DFT results

* La2Ti3AuSi4 (P-4m2): SevenNet-0 (machine-learned potential) lowest optical phonon at the zone centre (negative if imaginary) 60.34 cm⁻¹
* Cs2Pb2Br3I3 (Pmm2), on the lattice of Cs2Pb2Cl3I3: PBE hole mass (harmonic mean over directions) 0.173 m_e
* NbMoS4 (P-6m2): LDA density of states within about 0.2 eV of the Fermi level 0.430 states/eV per atom
* GaSb: HSE06 calculated smallest direct gap 0.789 eV; vs observed: band gap = 0.72 eV (sphalerite, at Γ)
* In2BSb3 (Imm2): PET-OMat-S (machine-learned potential) shear modulus (Hill average) 26.12 GPa, Young's modulus (Hill average) 66.45 GPa, Poisson's ratio (Hill average) 0.272, Vickers hardness (empirical estimate) 3.945 GPa, longitudinal speed of sound in a polycrystal 3.826 km/s, transverse speed of sound in a polycrystal 2.142 km/s
* NaInO2 (R-3m): PBEsol (remark: doubtful: the cell is unstable against strain in DFT) elastic constant C11 157.2 GPa, elastic constant C12 59.27 GPa, elastic constant C13 42.16 GPa, elastic constant C33 250.8 GPa, elastic constant C44 -26.20 GPa
* AlAs, at 4 GPa: PBEsol0 calculated band gap 2.6 eV; vs observed: AlAs (F-43m) at ambient pressure: band gap = 2.16 eV (approximate)
* AgGaTi2O6 (P4/mmm): PBE (remark: doubtful: it includes the strain energy of another functional's geometry) formation energy -1.9 eV per atom
* ZrSnS2Se2, sheet, -1% uniaxial strain along a shortest lattice vector: PBEsol transverse strain in the plane 0.248 %
* TiO2 (P3221): PBEsol density 2.244 g/cm³, mean distance to the nearest neighbour 1.808 Å, lattice constant a 5.713 Å, lattice constant c 6.273 Å, mean distance from the Ti site to its 4 nearest neighbours 1.808 Å; vs observed: TiO2 (phase not stated): density = 4.26 g/cm³ (theoretical density)
* NaFeO2 (C2/m), +2% biaxial strain in the (001) plane: PBEsol magnetic moment 0.0 μB per atom; vs observed: unstrained NaFeO2 (R-3m): saturation moment per atom = 1.25 μB (in a saturating field, pulsed-field magnetization to 25 T)
* RuCoIr2Si8 (P4mm): PBEsol density of states within about 0.4 eV of the Fermi level 0.406 states/eV per atom